Compound & Symmetry & System & experiment & Method & Result \\
\hline
layered MnLi₂O₃ & - & under 9 GPa pressure & MnLi2O3 (C2/m) at ambient pressure: volume 8.32 Å³/atom (diffraction) & MACE-MPA-0+D3(BJ) (machine-learned potential) & volume 8 Å³/atom \\
NbTaN₂ & P6̄m2 & -3.6% (0001) biaxial strain & - & PBEsol & lattice constant a 2.822 Å; lattice constant c 5.812 Å; density 12.50 g/cm³; mean distance to the nearest neighbour 2.183 Å; shortest distance from Ta to its first shell of neighbours 2.182 Å; longest distance from Ta to its first shell of neighbours 2.182 Å \\
Al₂PSb & P4̄m2 & uniaxial [100] strain of -2.4% & - & PBE & energy relative to the unstrained cell 4.718 meV/atom; uniaxial stress, positive in tension -2.469 GPa \\
bismuth tellurochloride (BiTeCl) & P6₃mc & +1.5% (0001) biaxial strain & BiTeCl (P63mc): band gap 0.77 eV (an absorption edge that doping may raise slightly, at 5 K, by infrared transmission, on thin flakes) & HSE06@PBE & theoretical band gap 1.6 eV \\